{"compound": "KZnAs", "space_group": "P63/mmc", "system": "on the lattice of RbZnAs", "method": "r2SCAN", "hole mass (harmonic mean over directions) [m_e]": 0.114}
{"compound": "triclinic CuS₂C₂O₆F₆", "space_group": "P1̄", "method": "HLE16", "net magnetic moment [μB per atom]": 0.06}
{"compound": "Ge2Sn2Se3Te", "space_group": "P4mm", "method": "r2SCAN", "density [g/cm³]": 5.828, "mean distance to the nearest neighbour [Å]": 2.730, "lattice constant a [Å]": 4.196, "lattice constant c [Å]": 12.09, "mean distance from the Ge site to its 6 nearest neighbours [Å]": 2.976}
{"compound": "tetragonal Ba₂Mg₄PbSn₃", "space_group": "P4̄m2", "method": "r2SCAN", "density [g/cm³]": 5.257, "mean distance to the nearest neighbour [Å]": 3.057, "lattice constant a [Å]": 4.925, "lattice constant c [Å]": 12.18, "mean distance from the Pb site to its 4 nearest neighbours [Å]": 2.965}
{"compound": "tetragonal lutetium orthotantalate", "space_group": "I4₁/amd", "method": "PBEsol", "formation energy [eV per atom]": -3.16}
{"compound": "cubic potassium astatide", "space_group": "Fm3̄m", "method": "r2SCAN", "volume [Å³ per atom]": 48.2}
{"compound": "calcium-ferrite-type CaGa2O4", "space_group": "Pnma", "method": "PBEsol", "calculated band gap [eV]": 3.23}
{"compound": "orthorhombic Cu₄InGaAl₂S₈", "space_group": "Amm2", "system": "uniaxial strain ε = -2% along [100]", "method": "PBEsol", "mean electron effective mass [electron masses]": 0.16}
{"compound": "cubic NbMo", "space_group": "Pm3̄m", "method": "RPA@PBEsol", "remark": "doubtful: it includes the strain energy of another functional's geometry", "formation energy [eV per atom]": -0.12}
{"compound": "cubic LiBa₂RuO₆", "space_group": "Fm3̄m", "method": "r2SCAN", "formation energy [eV per atom]": -2.08}
{"compound": "triclinic C₁₈H₄F₄N₄Se₄", "space_group": "P1̄", "method": "r²SCAN+D4", "lowest optical phonon at the zone centre (negative if imaginary) [cm⁻¹]": 29.75, "mean electronic relative permittivity": 4.066, "long-wavelength refractive index (mean over directions)": 2.017}
{"compound": "hexagonal NaCuSe", "space_group": "P6₃/mmc", "method": "vdW-DF3-opt2", "formation energy [eV per atom]": -0.60}
{"compound": "CoPt3", "space_group": "Pmmn", "experiment": "CoPt3 (Pm-3m): volume 14.06 Å³/atom (diffraction)", "method": "PBEsol", "volume [Å³ per atom]": 14.1}
{"compound": "monoclinic CAsF₅N₂OTe₂", "space_group": "P2₁/c", "method": "HSE06+D3", "remark": "doubtful", "hole mass (harmonic mean over directions) [m_e]": 3.779}
{"compound": "hexagonal TaAl₂", "space_group": "P6₄22", "method": "PET-OMat-S (machine-learned potential)", "formation energy [eV per atom]": -0.08}
{"compound": "trigonal SrRu₂O₆", "space_group": "P3̄1m", "system": "biaxial ε∥ = +1.5%, (112̄0) plane", "method": "N12", "energy relative to the unstrained cell [meV/atom]": 2.136, "mean in-plane stress, positive in tension [GPa]": 1.922}